formula & space group & system & functional & remark & result & experiment \\
\hline
trigonal Al$_5$BN$_6$ & No. 157 & +2% uniaxial strain along [0001] & HSE06 & - & calculated minimum direct band gap 5.974 eV & - \\
rhombohedral CoZnSn$_2$O$_6$ (cobalt zinc tin oxide) & No. 146 & - & BEEF-vdW & - & mean density of states in a window of roughly ±0.2 eV centred on E$_F$ 0.203 states/eV per atom; spin polarization P close to the Fermi level -98.94 %; largest local spin magnetic moment μ$_{spin}$ 2.617 μ_B & - \\
TaMoZnPt & Pmmm & - & r2SCAN & - & crystal density 14.46 g/cc; average nearest-neighbor distance 2.687 Å; lattice constant a 3.408 Å; cell parameter along the b axis 4.154 Å; c-axis length 4.358 Å; mean Zn-site bond distance (CN = 12) 2.821 Å & - \\
tetragonal ordered Sr$_{0.5}$Ca$_{0.5}$Te & No. 123 & - & PBEsol+D3 & - & atomic volume 33.2 A^3/atom & - \\
tetragonal intermetallic Ti$_4$TaAg$_3$Al$_2$ & No. 99 & - & PBEsol & - & atomic volume 16.2 A^3/atom & - \\
tetragonal intermetallic SrZn$_2$CdGa & No. 107 & - & r2SCAN & - & formation enthalpy -0.30 eV per atom & - \\
Ni2Al & Fd-3m & - & r2SCAN & - & lowest optical-branch frequency at the BZ center (negative for an imaginary mode) -56.40 cm⁻¹ & - \\
tetragonal intermetallic SrNiZnAl$_2$ & No. 107 & - & PBEsol & - & mean density of states in a window of roughly ±0.2 eV centred on E$_F$ 0.617 states/eV per atom & - \\
rhombohedral RhScAl$_2$S$_6$ (rhodium scandium aluminum sulfide) & No. 148 & - & r2SCAN+D3(BJ) & - & m$_h$* (harmonic average over directions) 1.746 m₀; highest phonon frequency at q = 0 for the cell used in the calculation 398.6 cm⁻¹ & - \\
trigonal Li$_2$HfBr$_6$ (lithium hafnium bromide) & No. 162 & - & PET-OMAD-S+D3(BJ) (machine-learned potential) & - & VRH shear modulus G 11.97 GPa; aggregate Young's modulus Y (VRH) 29.47 GPa; C$_{11}$ 45.82 GPa; C$_{12}$ 9.76 GPa; C$_{13}$ 5.76 GPa; C$_{33}$ 32.92 GPa & - \\
rhombohedral Sb2Te3 & R-3m & -0.8% uniaxial strain along [1-100] & MACE-MPA-0+D3(BJ) (machine-learned potential) & without LO-TO splitting & highest-frequency Γ mode without LO–TO splitting 175 cm⁻¹ & unstrained Sb2Te3 (rhombohedral layered tetradymite type, R-3m): highest zone-centre phonon = 165.3 cm⁻¹ (single crystal, 300 K, Raman spectroscopy) \\
cubic PdSi (palladium silicide) & No. 221 & - & LDA & - & atomic volume 13.6 A^3/atom & PdSi (Pnma): volume = 14.51 Å³/atom (diffraction) \\
triclinic Lu$_3$AgO$_6$ (lutetium silver oxide) & No. 2 & - & PBEsol & - & VRH shear modulus G 70.87 GPa; aggregate Young's modulus Y (VRH) 185.2 GPa; Poisson's ratio from the Hill-averaged bulk and shear moduli 0.307; isotropic aggregate V$_P$ 5.150 km/s; shear sound speed (polycrystalline) 2.719 km/s & - \\
cubic intermetallic LuIrCoIn & No. 216 & - & SevenNet-l3i5 (machine-learned potential) & - & VRH shear modulus G 33.87 GPa; aggregate Young's modulus Y (VRH) 93.97 GPa; C$_{11}$ 170.3 GPa; C$_{12}$ 123.0 GPa; C$_{44}$ 43.07 GPa; Poisson's ratio from the Hill-averaged bulk and shear moduli 0.387 & - \\
MgCdSSe & P3m1 & +3% biaxial strain in the (0001) plane, other dimensions held & PBEsol & doubtful & static k value 9.2 & - \\
CaLaAsTe & R3m & on the lattice of CaLaAsSe & PBEsol & doubtful & static k value 19.3 & - \\
CrCo3 & Pm-3m & on the lattice of CrPd3 & OFR2 & - & mean density of states in a window of roughly ±0.4 eV centred on E$_F$ 1.134 states/eV per atom; spin polarization P close to the Fermi level -25.28 %; largest local spin magnetic moment μ$_{spin}$ 3.417 μ_B & - \\
orthorhombic SiTe$_2$ & No. 72 & +0.75% biaxial strain in the (001) plane & vdW-DF-cx & - & lowest optical-branch frequency at the BZ center (negative for an imaginary mode) 56.63 cm⁻¹ & - \\
tetragonal intermetallic Sr$_2$Pd & No. 139 & - & PBEsol & - & atomic volume 33.0 A^3/atom & - \\
rhombohedral Hf$_2$In$_2$N (hafnium indium nitride) & No. 166 & - & MACE-MPA-0 (machine-learned potential) & without LO-TO splitting & highest-frequency Γ mode without LO–TO splitting 376 cm⁻¹ & - \\
rhombohedral YLiSeTe & No. 160 & - & MS2 & doubtful: it includes the strain energy of another functional's geometry & formation enthalpy -1.60 eV per atom & - \\
monoclinic ZnMnP$_2$O$_7$ & No. 5 & - & r2SCAN & - & formation enthalpy -2.26 eV per atom & - \\
tetragonal GeSi$_5$ & No. 119 & -3% uniaxial strain along [110] & PBEsol & - & atomic volume 20.2 A^3/atom & - \\
trigonal Sn$_4$HfS$_6$Se$_4$ & No. 156 & -0.75% biaxial strain in the (0001) plane & DSH & - & calculated E$_{gap}$ 1.11 eV & - \\